Simulation summary

When HfPtNiZn (I-4m2) is calculated with r²SCAN, the length of lattice vector a is 3.984 Å and the lattice parameter c is 7.475 Å.

We ran PBEsol on a Ga substitutional on Ge (GaGe) (6-fold site) in monoclinic SrGe2O5 (No. 15) (1-in-8 replacement) and found that its net μ_spin per cell is 1 μ_B and its maximum local spin moment is 0.221 μ_B.

We ran PET-OMat-S (machine-learned potential) on HfZr2N (R-3m) and found that its formation energy from the elements is -0.90 eV per atom.

When the (11-20) rhombohedral SrNiF6 surface (No. 166) (3.6 Å thick layer) is calculated with PBEsol+U, the calculated bandgap energy is 1.76 eV.

We ran r2SCAN+D3(BJ)-ATM on the (100) monoclinic MgCu5 surface (No. 12) (15.5 Å thick layer) and found that its electronic DOS in a window of about ±0.2 eV centered on the Fermi energy is 0.289 states/eV per atom.

We ran HSE06 on orthorhombic Fe4PdNi5 (No. 47) (remark: doubtful: it includes the strain energy of another functional's geometry) and found that its formation energy from the elements is -0.16 eV per atom.

When a two-dimensional structure of tetragonal Cu2MoSe4 (No. 121) (thickness of 4 layers) is calculated with rVV10, the calculated bandgap energy is 0.85 eV.

We ran PET-OMat-S (machine-learned potential) on cubic Ni4SnGeS8 (No. 216) and found that its isotropic shear modulus μ (Hill approximation) is 10.22 GPa, its VRH Young's modulus is 29.40 GPa, its highest phonon frequency at q = 0 for the cell used in the calculation is 323.0 cm⁻¹, its alloy formation enthalpy from the Fd-3m parent compounds Ni2GeS4 and Ni2SnS4 is 5.413 meV atom⁻¹ and its Poisson's ratio ν_H in the Hill approximation is 0.439.

We ran r²SCAN on the (101) surface of Ti2RuNi2Al5 (P4/mmm) (11.4 Å film) and found that its average nearest-neighbour interatomic distance is 2.540 Å, its distance between the top and bottom atomic planes of the slab is 10.87 Å and its shortest interatomic distance is 2.371 Å.

When the (100) surface of MgY4In3 (I4/mmm) (10.5 Å film) is calculated with N12, the electronic DOS in a window of about ±0.2 eV centered on the Fermi energy is 0.873 states/eV per atom.

When the (001) tetragonal Y2SiS surface (No. 141) (11.3 Å thick layer) is calculated with HSE06 (remark: doubtful: it includes the strain energy of another functional's geometry), the surface energy is 0.75 J/m².

We ran LDA on the (010) monoclinic IrSiTe surface (No. 14) (6.3 Å thick layer) (remark: doubtful: it includes the strain energy of another functional's geometry) and found that its surface energy is 1.56 J/m².

We ran PBEsol on orthorhombic K2CuPbN6O12 (No. 69) (remark: doubtful) and found that its electronic DOS in a window of about ±0.4 eV centered on the Fermi energy is 0.169 states/eV per atom.

We ran LDA on the (11-20) surface of BaMgAuAg (R3m) (4.7 Å film) (remark: doubtful: it includes the strain energy of another functional's geometry) and found that its surface energy is 0.93 J/m².

We ran HISS+SOC on the (110) cubic NaRaIrH6 surface (No. 216) (5.6 Å thick layer) and found that its ionisation energy is 5.34 eV.

When a Ni substitutional on Ti (NiTi) (site 1 of 2) in orthorhombic BaTiO3 (No. 20) (1-in-6 replacement) is calculated with PBEsol, the length of lattice vector a is 5.656 Å, the b-axis lattice constant is 9.798 Å, the lattice parameter c is 13.76 Å, the average distance from the dopant site to its 6 nearest neighbors is 1.923 Å and the ΔV/V (per-atom volumes) is -2.380 %.

When monoclinic Ti3C2O (No. 12) is calculated with PBEsol+DMFT, the maximum long-time d-shell magnetic moment in the paramagnetic phase is 0.093 μ_B, the maximum short-time (τ = 0) d-shell moment is 1.503 μ_B and the ratio of the quasiparticle effective mass to the band mass is 1.138.

When a neutral Al-on-In antisite defect (AlIn) (site 2 of 5) in orthorhombic ordered In0.875Al0.125As (No. 25) (32-atom supercell, referenced to the pure elements) is calculated with SCAN+rVV10 (remark: doubtful: it includes the strain energy of another functional's geometry), the E_f is -0.41 eV.

We ran r2SCAN+SOC on a neutral Ti vacancy (site 3 of 3) in NaTi5Se8 (C2/m) (28-atom cell) and found that its electronic DOS in a window of about ±0.4 eV centered on the Fermi energy is 0.580 states/eV per atom.

When Sc4BBrCl4 (C2/m) is calculated with PET-OMAD-S (machine-learned potential), the K_0 is 32 GPa.

We ran PBEsol on trigonal Na2TiF6 (No. 162) and found that its mean atomic volume is 13.0 Å³ per atom. When Na2TiF6 (P-3m1) is measured, the volume is 13.93 Å³/atom (diffraction).

We ran HISS on the (001) surface of NbAu2 (I4/mmm) (12.1 Å film) (remark: doubtful) and found that its E_vac − E_F is 4.31 eV.

We ran r2SCAN+D3(BJ) on monoclinic RhSeI (No. 11) (remark: doubtful: two programs disagree under rev-vdW-DF2) and found that its hole effective mass (harmonic mean over directions) is 0.528 m0.

When a neutral Hf-on-Al antisite defect (HfAl) in tetragonal HfPt5Al (No. 123) (calculated in a cell of 28 atoms) is calculated with HSE06, the electronic DOS in a window of about ±0.4 eV centered on the Fermi energy is 0.190 states/eV per atom.

We ran LDA on monoclinic Rb4Na2BiAs (No. 12) (remark: doubtful: it includes the strain energy of another functional's geometry) and found that its alloy formation enthalpy from the P63/mmc parent compounds Rb2NaBi and Rb2NaAs is 8.595 meV atom⁻¹.

When monoclinic Hf2TiS5Se (No. 8) is calculated with LDA (remark: doubtful: the gap is so narrow that the bands may be inverted), the hole effective mass (harmonic mean over directions) is 0.242 m0.

We ran r²SCAN on the (010) monoclinic Sc3SiTe2 surface (No. 12) (18.0 Å thick layer) and found that its electronic DOS in a window of about ±0.2 eV centered on the Fermi energy is 0.440 states/eV per atom.

When a neutral B interstitial defect (B_i) in orthorhombic Pt2NiCu9 (No. 65) (calculated in a cell of 24 atoms) is calculated with optB86b-vdW, the electronic DOS in a window of about ±0.4 eV centered on the Fermi energy is 0.337 states/eV per atom.

When a neutral Ga-on-Sc antisite (14-fold site) in Sc3Rh4Ga (R-3m) (32-atom cell, from the pure elements) is calculated with HSE06 (remark: doubtful: it includes the strain energy of another functional's geometry), the E_f is 0.73 eV.

We ran SCAN+rVV10 on an Y substitutional on Sc (YSc) in rhombohedral Mg2ScBiO6 (No. 146) (1-in-7 replacement) (remark: doubtful: it includes the strain energy of another functional's geometry) and found that its substitution energy is 0.09 eV.

We ran HSE03 on NiSiP2 (P3m1) and found that its electronic DOS in a window of about ±0.2 eV centered on the Fermi energy is 0.265 states/eV per atom and its mean Fermi velocity ⟨v_F⟩ is 7.099 10⁵ m/s.

We ran r²SCAN on a (110) slab of TiAuZn2 (~9 Å thick) and found that its E_vac − E_F is 4.60 eV.